Calculated properties

Compound  Space group  expt.  Functional  Result
theta-copper dialuminide  -  a = 6.07, c = 4.87 Å (θ (tetragonal), precipitate in Al alloy matrix)  vdW-DF2  length of lattice vector a 6.194 angstrom; cell length c 4.952 angstrom
chalcopyrite lithium gallium telluride  I-42d  a = 6.338, c = 11.701 Å (chalcopyrite, 300 K, powder XRD)  PBEsol  length of lattice vector a 6.320 angstrom; cell length c 11.737 angstrom
yttrium tritelluride  Cmcm  -  LAK  length of lattice vector a 4.379 angstrom; b 27.065 angstrom; cell length c 4.380 angstrom
CuMnO2  C2/m  a = 5.592, b = 2.883, c = 5.892 Å (on the paper's own axes)  r2SCAN  length of lattice vector a 5.595 angstrom; b 2.872 angstrom; cell length c 5.872 angstrom; lattice angle β 103.89 °
Co2Al5  P63/mmc  a = 7.656, c = 7.593 Å (D8_11)  revPBE+D3  length of lattice vector a 7.536 angstrom; cell length c 7.466 angstrom
Ba2GdInTe5  Cmc21  a = 4.501, b = 20.064, c = 14.078 Å (153 K, diffraction, on the paper's own axes)  r²SCAN+D4  length of lattice vector a 4.567 angstrom; b 20.366 angstrom; cell length c 14.242 angstrom
thenardite-type cadmium orthosilicate  -  a = 6.011 Å (single crystal, single-crystal X-ray diffraction, on the paper's own axes)  r²SCAN+D3  length of lattice vector a 5.988 angstrom; b 9.755 angstrom; cell length c 11.857 angstrom
L10 TiRh  -  a = 4.173 Å (CuAu type)  RPBE  length of lattice vector a 2.989 angstrom; cell length c 3.426 angstrom
hausmannite (trimanganese tetraoxide)  -  a = 5.759, c = 9.466 Å (powder, 300 K, time-of-flight neutron diffraction)  r2SCAN  length of lattice vector a 5.748 angstrom; cell length c 9.431 angstrom
orthorhombic beryllium silicon nitride  Pna21  a = 2.869, c = 4.668 Å (mean value; basic cell, superstructure ignored, on the paper's own axes)  vdW-DF-cx  length of lattice vector a 4.987 angstrom; b 5.760 angstrom; cell length c 4.690 angstrom
Ag2GeS3  Cmc21  a = 11.788, b = 7.075, c = 6.343 Å (300 K, synchrotron powder XRD, on the paper's own axes)  optB86b-vdW  length of lattice vector a 11.715 angstrom; b 7.018 angstrom; cell length c 6.498 angstrom
chromium(II) orthosilicate  Fddd  a = 5.701, b = 9.585, c = 11.165 Å (diffraction, on the paper's own axes)  revPBE  length of lattice vector a 5.762 angstrom; b 10.281 angstrom; cell length c 11.122 angstrom